formula, space group, system, theory, remark, result, expt.
ordered Cd0.4Zn0.6S0.2Se0.8, R3m, -, MACE-MPA-0 (machine-learned potential), without LO-TO splitting, highest optical phonon frequency at Γ 293 cm^-1, -
chalcopyrite MgSiP2, I-42d, -3% uniaxial strain along [110], B1WC, -, calculated smallest valence-to-conduction band gap at the same k-point 2.170 eV, unstrained MgSiP2 (I-42d): band gap = 2.2 eV